At the MACE-MPA-0 (machine-learned potential) level, AuAgNb (P6_3/mmc) shows an arithmetic mean of the Voigt and Reuss shear moduli of 52.66 GPa, a Young's modulus E in the Hill approximation of 142.1 GPa, a C11 of 249.9 GPa, a C12 of 120.7 GPa, a C13 of 89.86 GPa and a C33 of 310.9 GPa.

According to PET-OMat-S (machine-learned potential), Au2Pd8FeCr (Fmmm) (remark: not the ground state) has an arithmetic mean of the Voigt and Reuss shear moduli of 47.48 GPa, a Young's modulus E in the Hill approximation of 127.4 GPa, an ω_max(Γ) of the simulation cell of 206.5 1/cm, a mixing enthalpy with respect to Pmmm FePd4Au and Pmmm CrPd4Au of 2.576 meV atom⁻¹, a Poisson's ratio (Voigt–Reuss–Hill average) of 0.342 and an aggregate compressional wave velocity VP of 4.021 km/s.

At the PET-MAD-S 1.6 (machine-learned potential) level, InIrLaCa (Amm2) shows an arithmetic mean of the Voigt and Reuss shear moduli of 24.60 GPa, a Young's modulus E in the Hill approximation of 63.99 GPa, a Poisson's ratio (Voigt–Reuss–Hill average) of 0.300, an aggregate compressional wave velocity VP of 3.393 km/s, a S-wave velocity of the polycrystalline material of 1.812 km/s and a Debye characteristic temperature from elastic data of 201.1 K.

According to PET-OMAD-S (machine-learned potential), magnesite (MgCO3) (R-3c) (at 15 GPa) has an arithmetic mean of the Voigt and Reuss shear moduli of 89.14 GPa, a Young's modulus E in the Hill approximation of 229.4 GPa, a C11 of 368.1 GPa, a C12 of 122.5 GPa, a C13 of 115.3 GPa and a C33 of 220.8 GPa. Experiment gives MgCO3 (R-3c) at ambient pressure a C11 of 259 GPa (ultrasonic), a C12 of 82.9 GPa (Brillouin spectroscopy) and a C33 of 153.7 GPa (Brillouin spectroscopy). Experiment gives MgCO3 (magnesite, R-3c) at ambient pressure a shear modulus of 68 GPa, a Young's modulus of 169.7 GPa and a C13 of 58.8 GPa (298 K).

At the MACE-MPA-0 (machine-learned potential) level, WZrHf2N4 (P3m1) shows an arithmetic mean of the Voigt and Reuss shear moduli of 127.5 GPa, a Young's modulus E in the Hill approximation of 326.4 GPa, a C11 of 429.8 GPa, a C12 of 170.2 GPa, a C13 of 156.9 GPa and a C33 of 398.6 GPa.

According to MACE-MPA-0 (machine-learned potential), CaMnCr4Se8 (F-43m) has an arithmetic mean of the Voigt and Reuss shear moduli of 16.61 GPa, a Young's modulus E in the Hill approximation of 45.80 GPa, a C11 of 78.47 GPa, a C12 of 54.78 GPa, a C44 of 20.84 GPa and a Poisson's ratio (Voigt–Reuss–Hill average) of 0.378.

At the PET-OMAD-S (machine-learned potential) level, FeSi (R-3m) shows an arithmetic mean of the Voigt and Reuss shear moduli of 125.2 GPa, a Young's modulus E in the Hill approximation of 319.9 GPa, a C11 of 383.3 GPa, a C12 of 168.4 GPa, a C44 of 138.6 GPa and a Poisson's ratio (Voigt–Reuss–Hill average) of 0.278. Experimentally, FeSi (P213) has a shear modulus of 116.5 GPa (ultrasonic interferometry with synchrotron X-rays) and a Young's modulus of 312 GPa (polycrystal, 273 K, flexural resonance).

According to PET-OMAD-S (machine-learned potential), Si (Ia-3) (at 4 GPa) has an arithmetic mean of the Voigt and Reuss shear moduli of 24.99 GPa, a Young's modulus E in the Hill approximation of 69.35 GPa, a C11 of 164.2 GPa, a C12 of 72.26 GPa, a C44 of 16.21 GPa and a Poisson's ratio (Voigt–Reuss–Hill average) of 0.388. When Si (Fd-3m) at ambient pressure is measured, the shear modulus is 65.97 GPa (298 K), the Young's modulus is 160 GPa (roughly) and the Poisson's ratio is 0.27 (single crystal, in (100) plane).

According to PET-OMAD-S (machine-learned potential), AlGaCu4TiSc (P4/mmm) has an arithmetic mean of the Voigt and Reuss shear moduli of 43.29 GPa, a Young's modulus E in the Hill approximation of 115.7 GPa, a C11 of 200.4 GPa, a C12 of 47.19 GPa, a C13 of 104.8 GPa and a C33 of 144.5 GPa.

According to PET-OMat-S (machine-learned potential), Zr4GeC2S (P-6m2) has an arithmetic mean of the Voigt and Reuss shear moduli of 92.27 GPa, a Young's modulus E in the Hill approximation of 228.5 GPa, a C11 of 259.0 GPa, a C12 of 85.47 GPa, a C13 of 95.41 GPa and a C33 of 239.9 GPa.

According to PET-OMAD-S (machine-learned potential), Sc2S2Se (Immm) has an arithmetic mean of the Voigt and Reuss shear moduli of 35.44 GPa, a Young's modulus E in the Hill approximation of 87.33 GPa, a Poisson's ratio (Voigt–Reuss–Hill average) of 0.232, an aggregate compressional wave velocity VP of 5.367 km/s, a S-wave velocity of the polycrystalline material of 3.170 km/s and a Debye characteristic temperature from elastic data of 373.5 K.

According to PET-OMAD-S (machine-learned potential), MgCd4Se5 (I-4m2) has an arithmetic mean of the Voigt and Reuss shear moduli of 14.01 GPa, a Young's modulus E in the Hill approximation of 38.42 GPa, a C11 of 73.16 GPa, a C12 of 32.33 GPa, a C13 of 44.39 GPa and a C33 of 59.16 GPa.